First-principles data

MACE-MPA-0 (machine-learned potential) predicts that Sn₂Mo (space group I4/mmm, #139) has a cell volume per atom of 19.6 Å3/atom.
HSE06@PBE predicts that wurtzite magnesium monoxide (space group P6₃mc, #186) (+2.25% shear strain between [1-100] and [11-20]) has a theoretical electronic band gap of 5.07 eV. In the lab, unstrained MgO (Fm-3m) shows a band gap of 7.67 eV (ground-state structure, not zinc-blende).
rev-vdW-DF2 gives ZnCu2SnO4 (space group P4mm) (at 3 GPa) a unit cell dimension a of 3.830 Å, a c-axis length of 6.953 Å, a density of 6.108 g/cc, a mean NN distance of 1.993 Å, a shortest Cu–neighbor distance in the first coordination shell of 1.937 Å and a longest Cu bond length in the first coordination shell of 1.945 Å.
DFT (PBEsol) predicts that Al₂Sc₃YN₆ (space group C2, #5) (-1% biaxial strain in the (001) plane) (remark: doubtful) has an average electron effective mass of 0.29 mₑ.
DFT (PBE) predicts that Co₁₀Mo₂Y (space group Immm, #71) has a cell volume per atom of 12.7 Å3/atom.
PW91 predicts that Al₃TaLaCa₃O₁₂ (space group Amm2, #38) has a DOS within ~0.4 eV of E_F of 0.244 states/eV per atom.
rev-vdW-DF2 gives 1T-titanium(IV) selenide (space group P-3m1, #164) (+1% biaxial strain in the (0001) plane) a lowest Γ-point phonon frequency excluding acoustic modes (imaginary reported as negative) of 138.0 1/cm.
DFT (PBE) gives VInC₂ (space group R3m, #160) (remark: without LO-TO splitting) an ω_max(Γ) of 802 1/cm.
PET-OMAD-S (machine-learned potential) predicts that ordered Zr₀.₅Ti₀.₅Ge (space group P4/mmm, #123) has a cell volume per atom of 18.4 Å3/atom.
LDA (VWN) gives ordered ZnS₀.₅Se₀.₅ (space group R-3m, #166) a DOS within ~0.2 eV of E_F of 0.246 states/eV per atom and a mean magnitude of the group velocity on the Fermi surface of 4.181 10⁵ m/s.
PBE+D3(BJ) gives Ta₃WS₃Se₅ (space group Pm, #6) a density of 8.365 g/cc, a mean NN distance of 2.492 Å, a unit cell dimension a of 5.803 Å, a unit-cell parameter b of 3.344 Å, a c-axis length of 12.46 Å and an angle β between the conventional lattice vectors a and c of 90.74 degrees.
WC predicts that In₃PAs₂ (space group Imm2, #44) (remark: doubtful: it includes the strain energy of another functional's geometry) has an E − E(C2 order, 50% unlike pairs) of 0.056 meV per atom.
DFT (PBE) gives hexagonal-diamond germanium (+2% uniaxial strain along [11-20]) a cell volume per atom of 24.1 Å3/atom. When unstrained Ge (Fd-3m) is measured, the volume is 22.64 Å³/atom (298 K, diffraction).
vdW-DF-C09 gives Al₂LuLaO₆ (space group Pmma, #51) (Pmma order with 67% unlike pairs) a theoretical electronic band gap of 4.12 eV.
DFT (PBE) predicts that Sn₂Ni₉Sb (space group I4/mmm, #139) (-1.5% uniaxial strain along [100]) has a c-axis length of 21.87 Å, a density of 9.465 g/cc, a mean NN distance of 2.603 Å, a shortest Sn–neighbor distance in the first coordination shell of 2.617 Å, a longest Sn bond length in the first coordination shell of 2.668 Å and an average lateral strain of 0.585 %.
DFT (PBE) gives PbSnTi2O6 (space group P4/mmm) (remark: without LO-TO splitting) an ω_max(Γ) of 745 1/cm.
DFT (PBE) predicts that Be₃HgS₄ (space group P3m1, #156) (remark: doubtful) has an average ε_∞ of 6.377 and a long-wavelength index of refraction (isotropic average) of 2.525.
DFT (PBEsol) predicts that LaCuOTe (space group P4/nmm) (remark: doubtful) has an average ε_∞ of 9.550 and a long-wavelength index of refraction (isotropic average) of 3.090.
PW91 gives Pb₈SSe₄Te₃ (space group P3m1, #156) a hole effective mass (harmonic mean over directions) of 0.913 mₑ.
revPBE+D3(BJ) predicts that NaRbO (space group P4/nmm, #129) has a cell volume per atom of 22.6 Å3/atom.
DFT (PBE) predicts that Ni₆PtFe (space group P4/mmm, #123) (+1% uniaxial strain along [110]) has a DOS within ~0.2 eV of E_F of 1.255 states/eV per atom, a degree of spin polarisation around E_F of -66.40 %, a largest single-site spin moment (m_max) of 2.875 μ_B, a ΔE vs. the undeformed cell of 0.892 meV per atom and a longitudinal stress in uniaxial tension (+) or compression (−) of 2.406 GPa.
DFT (PBEsol) predicts that Ga3Al2As3Sb2 (space group I-4m2) (at 1.5 GPa) has a cell volume per atom of 25.1 Å3/atom.
rev-vdW-DF2 gives Zr2Si4C5Ge (space group P3m1) a cell volume per atom of 13.2 Å3/atom.
r2SCAN meta-GGA gives NbRb₃O₈ (space group I-42m, #121) an average electron effective mass of 2.31 mₑ.